Simulation summary

With PBEsol, we obtain for CdTe (space group P42/mnm) a cell volume per atom of 36.0 Å3/atom. Measurements on CdTe (F-43m) find a volume of 34.01 Å³/atom (diffraction).
Calculations on Zn2Ge2P3Sb (space group C2) (-1.2% uniaxial strain along [010]) with r2SCAN (remark: without LO-TO splitting) yield an ω_max(Γ) of 372 cm⁻¹.
Calculations on Al4PdNiRu4 (space group Amm2, #38) (-1.5% uniaxial strain along [001]) with r2SCAN yield a density of states N(E) averaged over approximately E_F ± 0.2 eV of 0.989 states/eV per atom, a ΔE vs. the undeformed cell of 1.350 meV atom⁻¹ and a uniaxial tensile stress (negative in compression) of -2.271 GPa.
With rVV10, we obtain for Pt3Se4Te2 (space group P3m1, #156) a density of states N(E) averaged over approximately E_F ± 0.2 eV of 0.349 states/eV per atom.
Calculations on ZnRu2Ce2 (space group Immm, #71) with r2SCAN+rVV10 (remark: doubtful: it includes the strain energy of another functional's geometry) yield a formation energy from the elements of -0.36 eV/atom.
Calculations on ordered Cd0.4Zn0.6Se0.8Te0.2 (space group Imm2, #44) with PBEsol yield a G_VRH of 21.11 GPa, a Young's modulus (Voigt–Reuss–Hill average) of 56.28 GPa, a Poisson's ratio (Hill) of 0.333, a longitudinal acoustic velocity (polycrystalline average) of 3.882 km/s and a speed of sound (shear waves, polycrystal) of 1.942 km/s.
With r2SCAN, we obtain for Al4CuMo (space group R-3m, #166) a cell volume per atom of 16.8 Å3/atom.
With LDA, we obtain for Zn3PdAg (space group C2/c) (on the lattice of Ni3PdAg) a density of states N(E) averaged over approximately E_F ± 0.2 eV of 0.269 states/eV per atom.